DFT results

When the (110) surface of LaB6 [Pm-3m] (8.8 Å film) is calculated with DFT (PBE), the work function is 4.98 eV. Measurements on it find a work function of 2.5 eV (single crystal, (110) face, 298 K, clean, photoelectron spectroscopy).
We ran DFT (PBE) on the (101̄0) facet of AuPt [R3̄m, no. 166] (4.9 Å film) and found that its work function is 5.68 eV.
When the (001) facet of IrTe₂ [C2/m, no. 12] (9.0 Å film) is calculated with optB88-vdW, the work function is 4.58 eV. Experiment gives IrTe2 (P-3m1) a work function of 5.3 eV (single crystal, (001) face, 298 K, photoemission secondary-electron edge).
We ran DFT-LDA on the (110) facet of FeMn [P4/mmm, no. 123] (3.4 Å film) (remark: doubtful) and found that its work function is 4.28 eV.
We ran PBE+D3(BJ) on a 2D sheet of MoNbSe₄ [Pmmn, no. 59] (1 layer) and found that its work function is 5.44 eV.
We ran DFT-LDA on the (100) facet of ZnPtZr₄ [C2/m, no. 12] (21.7 Å film) and found that its work function is 3.43 eV.
We ran DFT (PBE) on the (010) facet of Al₂AgNi [C2/m, no. 12] (5.7 Å film) and found that its work function is 4.23 eV.
When a 2D sheet of 2H-TaS₂ (2 layers) is calculated with r2SCAN+rVV10, the work function is 6.11 eV. Measurements on TaS2 (P63/mmc) find a work function of 5.6 eV.
When the (010) surface of TaWMo [Amm2] (9.0 Å film) is calculated with WC, the work function is 4.33 eV.
When the (112̄0) facet of ZnCu [R3̄m, no. 166] (7.8 Å film) is calculated with DFT-LDA, the work function is 4.37 eV.
When the (112̄0) facet of FeNi [R3̄m, no. 166] (3.7 Å film) is calculated with DFT (PBE), the work function is 3.79 eV.
We ran r2SCAN+rVV10 on a sheet of TiPtSTe3 [Pm] (2 layers) (remark: doubtful) and found that its work function is 4.53 eV.